DFT results

## LaInSi in Pmmm
DFT (r2SCAN) results
density: 6.106 g/cm³
average nearest-neighbor distance ⟨dNN⟩: 2.776 Å
lattice parameter a: 4.421 Å
b-axis length: 4.451 Å
unit-cell edge length c: 7.788 Å
average of the 3 shortest interatomic distances from the In site: 2.640 Å

## AlGa₃N₄ in Pmm2
SevenNet-0 (machine-learned potential) results
remark: without LO-TO splitting
ω_max(Γ): 676 cm⁻¹

## ScBiV2O8 in I-4m2
PBEsol0 results
computed E_gap: 4.1 eV

## CsRbGeBrCl₃ in Imm2
HISS results
me*: 0.20 m0

## CsK₃Zn₂Se₄ in Cm
RS-DDH results
computed E_gap: 3.7 eV

## NaPbSeI in R3m
DFT (r2SCAN) results
volume per atom: 32 Å³ per atom

## KH2N in Cm
DFT (r2SCAN) results
volume per atom: 14 Å³ per atom
experiment: KH2N (P21/m): volume 13.86 Å³/atom (diffraction)

## Na₂CuAsS₄ in I-42m, on the lattice of Na2CuSbS4
DFT (r2SCAN) results
remark: without LO-TO splitting
ω_max(Γ): 357 cm⁻¹

## tantalum digermanide in P6₂22, +2.25% shear strain between [0001] and [1-100]
DFT-PBEsol results
remark: without LO-TO splitting
ω_max(Γ): 251 cm⁻¹

## La₄SeS₃Cl₄ in Pm
DFT-PBEsol results
formation enthalpy: -2.3 eV/atom

## Pt2AgGa in P4/mmm
PET-OMAD-S (machine-learned potential) results
C44: 66.26 GPa
ν (Hill average): 0.354
longitudinal acoustic velocity (polycrystalline average): 4.039 km s⁻¹
aggregate shear-wave velocity VS: 1.919 km s⁻¹
Debye temperature ΘD from the average sound velocity: 260.1 K

## Be₂Si in Fm-3m
vdW-DF2 results
N(E) within ~0.2 eV of EF: 0.126 states/eV per atom

## L10 NiPt in P4/mmm
TPSS results
N(E) within ~0.2 eV of EF: 1.282 states/eV per atom
average Fermi velocity: 3.478 10⁵ m/s
spin polarisation in the vicinity of the Fermi level: -52.07 %
largest atomic spin magnetic moment: 0.724 μB
experiment: Ni0.5Pt0.5 (alloy, Fm-3m): ordered moment 0.28 μB (for Ni, magnetic diffuse neutron scattering)

## Rb₄TlBr₅ in I4
MACE-MPA-0 (machine-learned potential) results
volume per atom: 42 Å³ per atom

## Ni₈Sn in I4/mmm
SevenNet-l3i5 (machine-learned potential) results
volume per atom: 12 Å³ per atom

## Y₃Sc₂AlN₆ in C2/m
MACE-MPA-0 (machine-learned potential) results
formation enthalpy: -1.6 eV/atom

## MgZn2Ga3 in Cmmm
hybrid DFT (HSE06) results
frequency of the lowest Γ-point optical mode (negative values denote imaginary frequencies): 62.81 cm⁻¹

## Ga₂Al₂N₃P in P3m1, +0.8% biaxial strain in the (0001) plane
DFT-PBEsol results
N(E) within ~0.2 eV of EF: 0.048 states/eV per atom
strain energy: 1.529 meV atom⁻¹
avg. in-plane stress (+ = tension): 2.376 GPa

## LiTaIrGa in F-43m
PET-OMat-S (machine-learned potential) results
frequency of the lowest Γ-point optical mode (negative values denote imaginary frequencies): 167.2 cm⁻¹

## chalcopyrite zinc silicon nitride, -2% biaxial strain in the (110) plane
hybrid DFT (HSE06) results
computed E_gap: 4.5 eV

## Ga2AlNP2 in I-4m2
PET-OMAD-S+D3(BJ) (machine-learned potential) results
frequency of the lowest Γ-point optical mode (negative values denote imaginary frequencies): 104.8 cm⁻¹
Tr(κL)/3 at 300 K: 27.29 W/mK
κL (⊥ c, 300 K): 30.32 W/mK
directionally averaged lattice thermal conductivity at 300 K without isotope scattering: 27.82 W/mK

## gallium niobate in F-43m, on the lattice of AlNbO4
DD-RSH-CAM results
computed minimum direct band gap: 9.478 eV

## BaLaNb₂O₆ in P4/mmm
DFT-PBEsol results
computed E_gap: 0.0 eV

## Hf₂ZrCo₃Zn₃In₃ in Imm2
DFT (r2SCAN) results
largest normal-mode wavenumber at the simulation cell's Brillouin-zone center: 225.9 cm⁻¹
alloy formation enthalpy from the F-43m parent compounds ZrCoZnIn and HfCoZnIn: -0.384 meV atom⁻¹

## Rb₂TiCl₄Br₂ in I4/mmm, +2.4% biaxial strain in the (001) plane
DFT (r2SCAN) results
strain energy: 1.980 meV atom⁻¹
avg. in-plane stress (+ = tension): 0.422 GPa

## Hf₃S₂Se₂Te₂ in P3m1
r2SCAN+rVV10 results
formation enthalpy: -1.5 eV/atom

## ZrTa2Rh9 in P-3m1
DFT (r2SCAN) results
N(E) within ~0.4 eV of EF: 0.631 states/eV per atom

## SrRu₂Ge₂ in I4/mmm
vdW-DF2 results
N(E) within ~0.4 eV of EF: 0.567 states/eV per atom

## Mo₃Cu₂Al₃ in P3m1
DFT-PBEsol results
C33: 291.4 GPa
C44: 58.33 GPa
ν (Hill average): 0.336
longitudinal acoustic velocity (polycrystalline average): 5.746 km s⁻¹
aggregate shear-wave velocity VS: 2.855 km s⁻¹
Debye temperature ΘD from the average sound velocity: 385.6 K

## Ga₅P₂As₃ in Imm2
DFT-PBEsol results
me*: 0.06 m0

## beryllium selenide in P4₂/mnm
DFT-PBEsol results
volume per atom: 18 Å³ per atom

## Ta₃Nb₂Zn in P4/mmm
DFT-PBEsol results
volume per atom: 17 Å³ per atom